Calculated properties

Task: estimate the DFT (PBEsol) result for Mo2IrNi (space group I4/mmm).
Answer: C13 234.4 GPa, C33 451.1 GPa, C44 172.5 GPa, directionally averaged bare plasma frequency 5.458 eV, ω_p (basal plane) 6.143 eV and Drude plasma energy ħω_p along the c axis 3.726 eV

Q: What does r2SCAN meta-GGA give for chalcopyrite magnesium silicon nitride (+4.5% uniaxial deformation along [110]) (remark: without LO-TO splitting)?
A: The maximum zone-center phonon frequency (no LO-TO splitting) is 880 cm^-1.
Experiment gives unstrained MgSiN2 (wurtzite-derived orthorhombic, Pna21) a highest zone-centre phonon of 1026 cm⁻¹ (powder, Raman).

Task: estimate the GLLB-SC result for SnSi2 (space group I-4m2, no. 119) (+2% (001) biaxial strain, out-of-plane dimension fixed).
Answer: calculated minimum direct band gap 0.657 eV

Task: estimate the DFT (PBEsol) result for GaIn3As2BiSb (space group Cm, no. 8).
Answer: mean atomic volume 31 Å³/atom

Q: What does DFT (PBEsol) give for BeMgCd2Te4 (space group P-42m, no. 111) (-1.6% (001) biaxial strain) (remark: without LO-TO splitting)?
A: The maximum zone-center phonon frequency (no LO-TO splitting) is 415 cm^-1.

Q: What does DFT-LDA give for Hf6CNO (space group P312, no. 149) (uniaxial ε_[1-100] = -4.5%, ε_⊥ = 0)?
A: The DOS within ~0.2 eV of E_F is 0.673 states/eV per atom.

Task: estimate the HISS result for Ba2Pd3 (space group Immm, no. 71) (with the lattice vectors of Sr2Pd3).
Answer: DOS within ~0.2 eV of E_F 0.158 states/eV per atom

Q: What does r2SCAN meta-GGA give for BeHgMnSe3 (space group Imm2, no. 44) (remark: not the ground state)?
A: The total magnetic moment per atom is 0.8 μB/atom.

Q: What does DFT-LDA give for half-Heusler VCoSn?
A: The mean atomic volume is 15 Å³/atom.

Q: What does HSEsol give for HfAg5 (space group P4/mmm, no. 123)?
A: The mean atomic volume is 18 Å³/atom.

Task: estimate the HSE06 hybrid DFT result for Ag2CdSiSSe3 (space group Cm, no. 8) (+2% (001) biaxial strain).
Answer: calculated minimum direct band gap 1.487 eV, strain energy E_s 3.450 meV per atom and ⟨σ_∥⟩ (tension positive) 1.087 GPa

Q: What does DFT (PBEsol) give for FeNiCu2 (space group P4mm, no. 99)?
A: The mean atomic volume is 11 Å³/atom.